Computed values

Compound & Space group & System & Method & Remark & Result & expt. \\
\hline
KBiTi2O6 & P4/mmm & - & DFT-r2SCAN & - & mean electron mass 0.75 m_e & - \\
AgPb$_2$Sn$_2$ & Ccc2 & - & DFT-PBEsol & - & energy of formation 0.0 eV/atom & - \\
ReSiZr & P$\bar{6}$2m & at 3 GPa & PET-MAD-S 1.6 (machine-learned potential) & - & volume 16 Å³/atom & - \\
CdGa$_4$MgO$_8$ & F$\bar{4}$3m & +2% biaxial strain in the (001) plane, other dimensions held & DFT-PBEsol & - & calculated smallest direct gap 1.818 eV & - \\
ClZr & - & freestanding sheet, -0.8% biaxial strain in its plane & DFT-r2SCAN & - & density of states within about 0.2 eV of the Fermi level 0.210 states/eV per atom; energy relative to the unstrained cell 1.881 meV/atom; mean in-plane stress, positive in tension -1.123 N/m & - \\
MgZnCu & Imma & +2.4% uniaxial strain along [100] & DFT-PBE & - & density of states within about 0.2 eV of the Fermi level 0.258 states/eV per atom; uniaxial stress, positive in tension 2.926 GPa & - \\
Al$_3$Ga$_5$N$_8$ & Cm & +1.5% uniaxial strain along [001], other dimensions held & DFT-PBEsol & - & mean distance to the nearest neighbour 1.923 Å; shortest distance from N to its first shell of neighbours 1.905 Å; longest distance from N to its first shell of neighbours 1.973 Å & - \\
In$_3$P$_2$Sb & I$\bar{4}$m2 & -1% biaxial strain in the (110) plane & DFT-PBE & without LO-TO splitting & top optical phonon 287 cm-1 & In3P2Sb (alloy, F-43m): highest zone-centre phonon 295 cm⁻¹ (film, room-temperature Raman scattering) \\
CoGe$_6$Ni$_2$ & I4/mmm & on the lattice of CoNi2Si6 & DFT-PBEsol & - & mean distance to the nearest neighbour 2.313 Å; mean distance from the Ge site to its first shell of neighbours 2.499 Å & - \\
CdHgSe$_3$Zn & Imm2 & - & DFT (LDA) & - & density 6.651 g/cm³; mean distance to the nearest neighbour 2.524 Å; lattice constant a 4.149 Å; lattice constant b 4.155 Å; lattice constant c 17.82 Å; mean distance from the Se site to its 4 nearest neighbours 2.555 Å & - \\
Ge$_2$MgO$_4$Sn & I4mm & - & DFT-HSE06 & - & calculated band gap 1.6 eV & - \\
Cs$_2$NO$_6$P & Pm & -2% biaxial strain in the (100) plane & DFT-PBEsol & - & lattice constant a 5.192 Å; lattice constant b 5.883 Å; lattice constant c 7.535 Å; density 3.068 g/cm³; mean distance to the nearest neighbour 1.701 Å; shortest distance from Cs to its first shell of neighbours 2.988 Å & - \\
AgF & - & freestanding sheet & WC & doubtful & work function 7.6 eV & - \\
Sc$_{6}$HgAlC$_{2}$ & No. 123 & -0.75% (001) biaxial strain & PET-OMat-S (machine-learned potential) & - & energy relative to the unstrained cell 1.406 meV/atom; mean in-plane stress, positive in tension -1.643 GPa & - \\
TaNbAl6 & P4/mmm & - & DFT-PBEsol & - & volume 16 Å³/atom & - \\
As$_{12}$Co$_2$Ti & C2/c & - & DFT-PBE & - & net moment 0.0 μB/atom & - \\